Computed values

rhombohedral SnP2S6 (#146), at the r2SCAN+rVV10 geometry
functional: r2SCAN0
theoretical bandgap energy: 3.04 eV
observed: band gap = 2.3 eV (layered rhombohedral R3, single crystal, UV-Vis-NIR transmission)

half-Heusler ZrNiSn (#216)
functional: LAK
K_0: 119 GPa

C40 NbSi2
functional: r2SCAN+D4
V/N: 14.4 Å^3/atom
observed: volume = 14.60 Å³/atom (diffraction)

wolframite-type MgMoO4 (#13)
functional: RPBE
cell length a: 4.792 Å
unit cell dimension b: 5.866 Å
lattice parameter c: 4.968 Å
β: 90.23 degrees

tetragonal La2O2Te (#139)
functional: vdW-DF3-opt2
heat of formation: -3.16 eV atom⁻¹

Cu3Mg(OH)6Cl2 (P-3m1)
functional: revPBE
V/N: 11.8 Å^3/atom
observed: volume = 10.88 Å³/atom (293 K, diffraction)

orthorhombic RhGe
functional: vdW-DF-cx
heat of formation: -0.56 eV atom⁻¹
observed: formation enthalpy = -110 kJ/mol, or -0.59 eV per atom (by direct synthesis calorimetry)

A15 Mo3Al (#223)
functional: rev-vdW-DF2
V/N: 15.1 Å^3/atom

tetragonal HfAu (#129)
functional: r2SCAN0
cell length a: 3.479 Å
lattice parameter c: 6.350 Å
observed: a = 3.46 Å (TiCu type (B11))

orthorhombic CsLu7S11 (#64)
functional: revPBE
cell length a: 15.567 Å
unit cell dimension b: 13.540 Å
lattice parameter c: 19.064 Å
observed: a = 15.228, b = 13.357, c = 18.777 Å (293 K, diffraction, on the paper's own axes)

orthorhombic Bi2ZnB2O7 (#32), r2SCAN-optimized structure
functional: G0W0 and the Bethe-Salpeter equation, for the lowest exciton, which may be dark or indirect
remark: estimated for the indirect exciton, with the direct one at 4.16 eV
theoretical optical gap: 3.97 eV
observed: Bi2ZnB2O7 (phase not stated): band gap = 3.03 eV

CsCl-type CsI
functional: RPBE
ε(0): 14.8
observed: static permittivity = 6.31 (298 K, at 1.6 kHz)